| formula | space group | system | functional | remark | result | experimental value |
|---|---|---|---|---|---|---|
| cubic perovskite cesium strontium fluoride | - | constrained to the CsHgF₃ lattice | HSE06@PBE | - | calculated E_gap 8.67 eV | - |
| LaLuSc₂O₆ | P3̄m1 | - | r2SCAN | - | calculated E_gap 3.54 eV | - |
| CoCu | Pmmn | - | PET-OMat-S (machine-learned potential) | without LO-TO splitting | highest Γ-point phonon frequency 266 cm⁻¹ | - |
| K₃TaNb₂O₉ | Cm | +3% (001) biaxial strain | PBE0@PBE | - | calculated min. direct gap 5.236 eV | - |
| TiYAl₂O₆ | P4/mmm | - | PBEsol | - | volume 9.7 Å3/atom | - |
| RuCoSi2 | P21 | - | PBEsol | - | volume 11.9 Å3/atom | - |
| tantalum pentoxide | Pbam | - | r2SCAN | - | calculated min. direct gap 3.467 eV | Ta2O5 (Amm2): band gap = 4.0 eV (powder, diffuse reflectance) |
| NiSnS₃ | R3m | - | vdW-DF-C09 | - | DOS within ~0.2 eV of E_F 0.482 states/eV per atom | - |
| w-boron nitride | P6₃mc | +2.4% (0001) biaxial strain | PBE+D4 | without LO-TO splitting | highest Γ-point phonon frequency 1092 cm⁻¹ | unstrained BN (hexagonal, AA' stacking, P63/mmc): highest zone-centre phonon = 1366 cm⁻¹ (Raman spectroscopy) |
| Rb₄GaVF₁₂ | P3̄m1 | - | PBEsol | - | ΔE_f -2.83 eV/atom | - |
| HfSi₃C₄ | P3m1 | external pressure of 5 GPa | LAK | doubtful | average electron effective mass 0.85 m0 | - |
| ordered Ga₀.₅Al₀.₅N | P3m1 | +2% (0001) biaxial strain | PBEsol | - | average electron effective mass 0.22 m0 | - |